Computed values

Formula  Space group  Case  Theory  Remark  Result  experiment
rhombohedral Sb2Te2Se  R3m  n-type carriers  r2SCAN + SOC  The undoped crystal's own electrons and holes change the coefficient by 10 μV/K or more up to 10¹⁸ per cm³ at 300 K, up to 10¹⁹ at 600 K and up to 10²⁰ at 900 K, and the second set's often at heavier doping and lower temperature too. Those values, of which some even have their sign reversed, hang on the gap, and on giving electrons and holes the same relaxation time. r2SCAN usually makes a gap too narrow. HSE06 gives these bands a gap of 0.28 eV  Seebeck coefficient at room temperature and a carrier concentration of 1e+18 cm⁻³ -275 uV/K; Seebeck coefficient at room temperature and a carrier concentration of 1e+19 cm⁻³ -146 uV/K; Seebeck coefficient at room temperature and a carrier concentration of 1e+20 cm⁻³ -76 uV/K; Seebeck coefficient at room temperature and a carrier concentration of 1e+21 cm⁻³ -51 uV/K  -
CaCrO4  I41/amd  -  r²SCAN  -  ω_LO,max 1025 cm-1  -
rhombohedral Na3VO3S  R3c  -  r²SCAN  signs depend on the cell's orientation  Pockels tensor component r13 (electronic part) 1.83 pm/V; Pockels tensor component r51 (electronic part) 1.56 pm/V; Pockels tensor component r33 (electronic part) -1.85 pm/V; Pockels tensor component r22 (electronic part) 0.35 pm/V  -
cubic CuCr5Se8  F-43m  calculated at 600 K  r²SCAN  -  50% quantile of the κ_L-weighted phonon frequency distribution for a 100 nm grain size 49 cm-1; 90% quantile of the κ_L-weighted phonon frequency distribution for a 100 nm grain size 104 cm-1  -
monoclinic KPrPdO3  C2/m  calculated at 300 K  r²SCAN  -  phonon frequency below which 50% of the heat is carried 52 cm-1; phonon frequency below which 90% of the heat is carried 191 cm-1  -
rhombohedral InAsO3  R3m  calculated at 300 K  r²SCAN  -  median mean free path Λ of thermal energy carriers 56 nm; median heat-carrier speed 2.4 km/s; median lifetime of heat-carrying phonons 21 ps  -
tetragonal Ca3Co(SeO3)4  I41/a  -  r2SCAN+U and HSE06  -  ω_LO,max 852 cm-1  -
Zn2MoO4(SeO3)  P21  -  r²SCAN  -  volume per atom 13.9 Å^3/atom  volume = 13.87 Å³/atom (293 K, diffraction)
monoclinic Bi4MgO9  P2/c  -  r²SCAN  -  ⟨ħω_LO⟩ 49 meV  -
monoclinic Ca3Si2O7  P21/c  n-type carriers  r2SCAN + SOC  -  Seebeck coefficient at 600 K and a carrier concentration of 1e+18 cm⁻³ -505 uV/K; Seebeck coefficient at 600 K and a carrier concentration of 1e+19 cm⁻³ -309 uV/K; Seebeck coefficient at 600 K and a carrier concentration of 1e+20 cm⁻³ -132 uV/K  -
tetragonal RbMoO(PO4)Cl  P4/nmm  -  r2SCAN+U  -  c_V(298 K) 0.499 kJ/(kg K)  -
tetragonal NiRhP  P4/nmm  Rh 3d, reference: rhodium, in space group 225  r²SCAN  -  E_B referred to the Fermi level 307.28 eV; binding energy shift ΔE_B 0.08 eV; initial-state contribution to the binding energy shift -0.31 eV; final-state contribution to the CLS 0.39 eV  -
Bi4O4Se3  Amm2  -  HSE06 + SOC  -  a-axis Seebeck coefficient α_a (undoped, T = 600 K) 348 uV/K; a-axis Seebeck coefficient α_a (undoped, T = 900 K) 242 uV/K; Seebeck coefficient S_b of the undoped material at 600 K 345 uV/K; Seebeck coefficient S_b of the undoped material at 900 K 201 uV/K; Seebeck coefficient along c at zero doping and T = 600 K -747 uV/K; Seebeck coefficient along c at zero doping and T = 900 K -548 uV/K  -
tetragonal Ag2MnSnTe4  I-42m  calculated at 300 K  r2SCAN+rVV10  -  phonon frequency below which 50% of the heat is carried 21 cm-1; phonon frequency below which 90% of the heat is carried 68 cm-1  -
TlSe-type InGaSe2  -  holes in the valence band  r2SCAN + SOC  The undoped crystal's own electrons and holes change the coefficient by 10 μV/K or more up to 10²⁰ per cm³ at 300 K, up to 10²⁰ at 600 K and up to 10²⁰ at 900 K, and the second set's often at heavier doping and lower temperature too. Those values hang on the overlap, and on giving electrons and holes the same relaxation time. r2SCAN can close a real gap. HSE06 gives these bands a gap of 0.10 eV  (S²σ/τ)_max at room temperature 6.0 ×10¹⁰ W/(m K² s); (S²σ/τ)_max at T = 600 K 13 ×10¹⁰ W/(m K² s); (S²σ/τ)_max at T = 900 K 20 ×10¹⁰ W/(m K² s)  -
MnSeO4·H2O  C2/c  -  r2SCAN+U  without LO-TO splitting  highest Γ-point phonon frequency 3323 cm-1  -
MgTi2O5  P21  -  r²SCAN  -  electronic part of the relative permittivity (ε_el) 4.67; ε_0 − ε_∞ 18.2; refractive index 2.16; birefringence Δn 0.089; sub-bandgap reflectance 0.135; electronic polarizability 11.9 Å³ per formula unit  MgTi2O5 (Cmcm): refractive index = 2.23 (at 589 nm, greatest principal value)
MgZnGeO4  P4122  -  r²SCAN  -  largest linear electro-optic coefficient 0.00 pm/V; largest EO figure of merit n³r 0.03 pm/V; largest n³r divided by the dielectric constant along the field 0.00 pm/V  -
orthorhombic CrAsO4  Imma  -  r2SCAN+U  -  Cr root mean square displacement (1D RMSD) at 298 K 0.062 angstrom; As root mean square displacement (1D RMSD) at 298 K 0.063 angstrom; O root mean square displacement (1D RMSD) at 298 K 0.083 angstrom  -
CdSc2S4  Fd-3m  -  r²SCAN  -  ω_LO,max 389 cm-1  -
tetragonal Ag2ScInSe4  I-4  -  r2SCAN+rVV10  -  highest phonon frequency ω_max 299 cm-1; highest LO phonon frequency at Γ 299 cm-1; mean phonon frequency 131 cm-1; first-moment Debye temperature 252 K; largest phonon DOS gap 50 cm-1; zero-point vibrational energy 24.4 meV/atom  -
orthorhombic Zn2GaO2N  Cmc21  calculated at 600 K  r²SCAN  -  κ_L along a in a single 100 nm grain 7.5 W/m·K; b-axis lattice thermal conductivity of a single 100 nm grain 8.4 W/m·K; phonon thermal conductivity in the c direction inside one 100 nm grain 9.7 W/m·K  -
orthorhombic AgAlTeS  I212121  -  r2SCAN+rVV10  -  calculated minimum direct band gap with spin-orbit coupling 1.57 eV  -
Ge2As2Se5  P-3m1  -  r2SCAN+rVV10  has imaginary modes; without LO-TO splitting  highest Γ-point phonon frequency 235 cm-1  -